{"formula": "Gd2YH4", "sg": "I4/mmm", "xc": "DFT (r2SCAN)", "average volume per atom [Å³/atom]": 15.3}
{"formula": "LuAgSe2", "sg": "P212121", "xc": "DFT (r2SCAN)", "average volume per atom [Å³/atom]": 23.9}
{"formula": "monoclinic copper nickel oxide Cu2NiO3", "sg": "No. 5", "xc": "DFT (r2SCAN)", "average volume per atom [Å³/atom]": 9.6}
{"formula": "orthorhombic magnesium niobium boride MgNb2B5", "sg": "No. 63", "xc": "DFT (PBE)", "average volume per atom [Å³/atom]": 9.8}
{"formula": "tetragonal KMnHCl2", "sg": "No. 123", "xc": "r2SCAN+U+rVV10", "average volume per atom [Å³/atom]": 20.3}
{"formula": "trigonal magnesium nickel fluoride Mg2NiF6", "sg": "No. 162", "xc": "r2SCAN+U", "average volume per atom [Å³/atom]": 10.7}
{"formula": "pseudo-hollandite TlCr5Se8", "xc": "DFT (r2SCAN)", "average volume per atom [Å³/atom]": 21.7, "measured": "volume = 20.76 Å³/atom (diffraction)"}
{"formula": "orthorhombic cesium nickel palladium sulfide Cs2Ni2PdS4", "sg": "No. 69", "xc": "r2SCAN+rVV10", "average volume per atom [Å³/atom]": 24.2}
{"formula": "trigonal cesium bismuth aluminum fluoride CsBiAlF7", "sg": "No. 143", "xc": "DFT (r2SCAN)", "average volume per atom [Å³/atom]": 18.0}
{"formula": "tetragonal potassium osmium oxide KOs2O6", "sg": "No. 98", "xc": "r2SCAN+rVV10", "average volume per atom [Å³/atom]": 14.1, "measured": "KOs2O6 (Fd-3m): volume = 14.25 Å³/atom (diffraction)"}
{"formula": "monoclinic V2O3F", "sg": "No. 7", "xc": "r2SCAN+U", "average volume per atom [Å³/atom]": 10.3}
{"formula": "orthorhombic strontium calcium yttrium oxide SrCaY2O5", "sg": "No. 63", "xc": "DFT (r2SCAN)", "average volume per atom [Å³/atom]": 14.8}
{"formula": "monoclinic rubidium protactinium sulfide RbPaS3", "sg": "No. 12", "xc": "DFT (r2SCAN)", "average volume per atom [Å³/atom]": 30.4}
{"formula": "orthorhombic strontium copper fluoride SrCuF4", "sg": "No. 36", "xc": "DFT (r2SCAN)", "average volume per atom [Å³/atom]": 13.6, "measured": "SrCuF4 (I4/mcm): volume = 14.16 Å³/atom (diffraction)"}
{"formula": "tetragonal SrB2C2", "sg": "No. 140", "xc": "DFT (r2SCAN)", "average volume per atom [Å³/atom]": 11.9}
{"formula": "ZrVSb", "sg": "P4/nmm", "xc": "DFT (r2SCAN)", "average volume per atom [Å³/atom]": 19.3}